compound  symmetry  system  theory  remark  result  lab value
CdMgTe2  P-4m2, No. 115  -  G0W0 with spin-orbit coupling  -  calculated electronic band gap 2.53 eV  -
HfO5Y2  Pnma, No. 62  O vacancy  r²SCAN, against HSE06's band edges  -  acceptor energy level EA measured from the top of the valence band 4.60 eV  -
AlAs9In8  Cmc21, No. 36  -  the study of doping limits (r²SCAN+rVV10, against HSE06's band edges)  -  p-type doping limit above the VBM -0.65 eV; n-type pinning energy below the CBM -0.93 eV  -
Fr2O (francium oxide)  Fd-3m, No. 227  (1 0 0) surface  HSE06, as a correction to r²SCAN+rVV10  -  HSE06 ionization potential of the most stable surface 2.85 eV; HSE06 electron affinity 1.11 eV  -
Ga3Na3Se8Si  P4/nbm, No. 125  metal: Na  r²SCAN+rVV10  -  reduction potential vs. Na 1.88 V; theoretical Na capacity of the first reduction plateau 29 mAh/g; upper limit of the electrochemical stability window vs. Na 2.22 V; gravimetric capacity from sodium released in the initial oxidation step 29 mAh/g  -
ReSi4W7  P4/mmm, No. 123  -  r2SCAN  -  mass density 15.07 g/cm3; decomposition energy (negative if stable) 28 meV per atom; cohesive energy (E_coh) 6.99 eV atom⁻¹; density of states at the Fermi level 0.22 per eV per atom  -
N4Nb3Ta  P-6, No. 174  -  r2SCAN  -  K0 308 GPa  -
(0 0 1) CN2TaZr2 surface  I4/mmm, No. 139  sites: 1  RPA, on RPBE's structures  -  adsorption energy ΔE_ads of H at the random-phase approximation (RPA) level 0.09 eV  -
(2 1 0) CaPd3Se4 surface  Pm-3n, No. 223  -  r2SCAN  -  γ_surf 0.63 J/m²  -
B2Be2O5  Pbcn, No. 60  -  r2SCAN  -  mass density 2.20 g/cm3; decomposition energy (negative if stable) 82 meV per atom; cohesive energy (E_coh) 6.48 eV atom⁻¹  -
(1 0 1) Ge3Ir5Li3Os3Sn5Ta8 surface  Pmm2, No. 25  -  r2SCAN  may be polar  γ_surf 2.29 J/m²  -
O12Pb2PtSn3  Cmmm, No. 65  -  r²SCAN+rVV10  -  ΔHf -1.41 eV atom⁻¹  -
Ir3PdSi2  P-4m2, No. 115  -  r2SCAN  -  volume 14.8 Å³ per atom  -
Co4Cr4GaO16Sc3  P2, No. 3  -  r2SCAN  -  ΔHf -2.42 eV atom⁻¹  -
AuCu13Gd14O42  R-3, No. 148  -  r2SCAN  -  mass density 8.39 g/cm3; decomposition energy (negative if stable) 68 meV per atom; cohesive energy (E_coh) 5.44 eV atom⁻¹  -
Ag2ZnSnTe2S2  Fmm2  -  r²SCAN+rVV10  -  K0 54 GPa  -
Ce6SiO12  R-3  -  PBEsol  -  max. atomic moment 0.58 μB; volume magnetization μ0M 0.18 T; magnitude of the spin polarisation P at the Fermi energy 100 %; energy of the lowest non-ferromagnetic order relative to the ferromagnetic state 10 meV per magnetic atom  -
PbMn15S16  R-3m  -  HSE06  -  ΔHf -1.10 eV atom⁻¹  -
Hg3K2MoNa2S8  P2, No. 3  -  r²SCAN+rVV10  -  mass density 4.44 g/cm3; decomposition energy (negative if stable) 70 meV per atom; cohesive energy (E_coh) 3.08 eV atom⁻¹  -
Ba2Sr2ZrW3O6N6  Amm2  -  r²SCAN+rVV10  -  volume 13.7 Å³ per atom  -
Dy2ScSi2  P4/mbm, No. 127  -  r2SCAN  4f moments left out  max. atomic moment 0.17 μB; volume magnetization μ0M 0.06 T; magnitude of the spin polarisation P at the Fermi energy 7 %  -
Bi2Hf2LiRu  P4/mmm, No. 123  -  r2SCAN  -  volume 21.8 Å³ per atom  -
LiZnSnSbO6  Pnn2  (100) surface  band alignment in G0W0 (on r²SCAN's bands)  -  ionization energy (G0W0) 7.45 eV; EA (G0W0, most stable surface) 2.85 eV  -
tsumgallite (gallium oxide hydroxide)  -  -  HSE06  -  calculated direct band gap 5.24 eV  GaO(OH) (Pnma): band gap = 4.9 eV (nanostructure, UV-vis absorption)
HfTiO4  C2/c  -  r2SCAN  -  modulus of elasticity in shear 54 GPa; Young's modulus of elasticity 146 GPa  -
MS2-lithium monoboride  -  -  r2SCAN  -  ΔHf -0.20 eV atom⁻¹  -
FISi2Sr5  I4/mcm, No. 140  face: (0 0 1)  a learned potential, on slabs that it relaxed and DFT didn't  -  area-weighted surface energy of the Wulff shape (MLIP-relaxed slabs, no DFT relaxation) 0.55 J/m²; surface area share of the dominant form in the equilibrium morphology (slabs relaxed by ML potential, not DFT) 32 %; flatness of the equilibrium crystal shape from slabs relaxed with a machine-learning potential rather than DFT 1.52; Wulff shape elongation (MLIP-relaxed slabs, no DFT relaxation) 1; Wulff shape sphericity (MLIP-relaxed slabs, no DFT relaxation) 0.92; Wulff area fraction of {001} from slabs relaxed with a machine-learned potential and not with DFT 31 %  -
As6Ca3Ga2In4  C2/m, No. 12  -  r2SCAN  -  ΔHf -0.76 eV atom⁻¹  -
MgS5Zn4  P3m1, No. 156  -  r2SCAN  -  calculated electronic band gap 2.81 eV  -
(0001) AlB26C6MgN20Na surface  P3, No. 143  -  r2SCAN  may be polar  γ_surf 0.15 J/m²  -
HfIn2SiTe  P4/nmm, No. 129  -  r²SCAN+rVV10  -  K0 59 GPa  -
AlBaCl2GaGe2Mg3O10  P21, No. 4  -  HSE06  -  ΔHf -2.44 eV atom⁻¹  -